First-principles data

When GaSc2AlB2N6 [Cm] is calculated with GGA-PBE (remark: doubtful), the directionally averaged hole effective mass (harmonic mean) is 1.250 mₑ.
We ran r²SCAN on the (110) surface of TiTaSi4 [F222] (6.2 Å film) and found that its γ_surf is 2.58 J/m2.
We ran GGA-PBEsol on Ni3Ag [Pm-3m] and found that its incompressibility is 189 GPa.
When a (010) slab of GaAlAs2 [Pmc2_1] (slab thickness = 13.8 Å) is calculated with GGA-PBE, the CBM depth below vacuum is 3.65 eV.
We ran PBE+D3(BJ) on Se2S [P1] and found that its crystal density is 4.404 g/cm³, its nearest-neighbor distance averaged over all atoms is 2.269 angstrom, its mean nearest-neighbour (NN) distance of selenium for a coordination number of 2 is 2.352 angstrom and its mean nearest-neighbour (NN) distance of sulfur for a coordination number of 2 is 2.269 angstrom.
We ran LDA on a (100) slab of Sr2HfTiO6 [I4/m] (slab thickness = 11.1 Å) and found that its nearest-neighbor distance averaged over all atoms is 2.026 angstrom, its distance between the top and bottom atomic planes of the slab is 10.26 angstrom and its shortest interatomic distance d_min is 1.753 angstrom.
When a sheet of CdO is calculated with GGA-PBE, the unit-cell parameter a is 3.167 angstrom, the nearest-neighbor distance averaged over all atoms is 2.240 angstrom, the thickness excluding van der Waals radii is 0.000 angstrom and the mean nearest-neighbour (NN) distance of cadmium for a coordination number of 4 is 2.240 angstrom.
When In4AlGaSb6 [Pm] is calculated with MACE-MPA-0 (machine-learned potential), the isotropic shear modulus μ (Hill approximation) is 19.39 GPa, the isotropic Young's modulus in the Voigt–Reuss–Hill (VRH) scheme is 50.68 GPa, the maximum phonon frequency at Γ (simulation cell) is 282.5 cm^-1, the excess enthalpy over a mechanical mixture of Pm In2GaSb3 and Pm In2AlSb3 is -0.014 meV/atom, the νH is 0.307 and the theoretical Vickers hardness (Hv, empirical model) is 2.928 GPa.
When a Cd_In center (site 3 of 3) in In3Ga2Sb5 [R3m] (11.1% Cd substitution) is calculated with GGA-PBEsol (remark: doubtful), the electronic DOS in a window of about ±0.4 eV centered on the Fermi energy is 0.134 states/eV per atom.
We ran PBE+D4 on a C_N center (site 1 of 2) in β-Si3N4 [P6_3/m] (1 of 24 replaced) (remark: doubtful: it includes the strain energy of another functional's geometry) and found that its substitution energy E_sub is 3.61 eV.
When a neutral Vac_Hg center in Hg2STe [P-4m2] (in-plane strain: -0.5% biaxial, plane: (001), cell size: 32 atoms, μi = μi(pure element)) is calculated with SevenNet-0 (machine-learned potential), the E_f is 0.60 eV.
We ran GGA-PBEsol on Ni12Al2BiSb [Fmm2] and found that its mean nearest-neighbour (NN) distance of antimony for a coordination number of 12 is 2.577 angstrom.
We ran PBEsol+D3(BJ) on a Bi_Sb center in Ga4Al2As5Sb [Pm] (1 of 4 replaced) and found that its calculated ε(lowest unoccupied) − ε(highest occupied) is 0.034 eV.
We ran PBE+D3(BJ) on a (111)-oriented film of SrF2 (approximately 10 Å thick) and found that its CBM depth below vacuum is 1.39 eV.
We ran BLYP on the (100) surface of FeCoNi [I4mm] (3.7 Å film) (remark: doubtful: it includes the strain energy of another functional's geometry) and found that its γ_surf is 1.97 J/m2.
We ran MEAM (force field) on Mn2FeCo2Ni7 [Pm] and found that its isotropic shear modulus μ (Hill approximation) is 77.70 GPa, its isotropic Young's modulus in the Voigt–Reuss–Hill (VRH) scheme is 204.5 GPa, its maximum phonon frequency at Γ (simulation cell) is 299.6 cm^-1, its excess enthalpy over a mechanical mixture of P2/m Mn3Co2Ni7 and P2/m Fe3Co2Ni7 is 11.86 meV/atom, its νH is 0.316 and its longitudinal acoustic velocity (polycrystalline average) is 5.816 km s⁻¹.
When a (010) slab of VFeB2 [Amm2] (slab thickness = 7.5 Å) is calculated with GGA-PBE, the net magnetic moment μ is 0.42 μB/atom.
We ran PBE+D3(BJ) on an isolated sheet of Sn2S3Se [Cm] (1 layer thick) and found that its energy of cleavage is 0.33 J/m2.
We ran GGA-PBEsol on a neutral N vacancy (site 6 of 8) in Sn3GeSi2N8 [Pm] (28-atom cell) (remark: doubtful) and found that its cell spin magnetic moment is 0.116 μB and its maximum site-projected spin moment is 0.024 μB.
When LaSiGeTaO8 [I-4m2] is calculated with r2SCAN+D3(BJ)-ATM, the volume per atom is 12.1 A^3/atom.
When In2PSb [P3m1] is calculated with GGA-PBEsol, the Debye temperature derived from elastic moduli is 223.3 K.
We ran GGA-PBEsol on a (010) slab of Li2PdO2 [Immm] (slab thickness = 7.6 Å) and found that its CBM depth below vacuum is 3.33 eV.
Experiment gives MgGeN2 (Pna21) a band gap of 4.28 eV (film, optical transmittance). We ran GGA-PBEsol on the (100) surface of orthorhombic MgGeN2 [Pna21] (13.7 Å film) and found that its calculated energy gap is 1.44 eV.
When Co3FeNi2P4 [Pm] is calculated with GGA-PBE, the net magnetic moment μ is 0.06 μB/atom.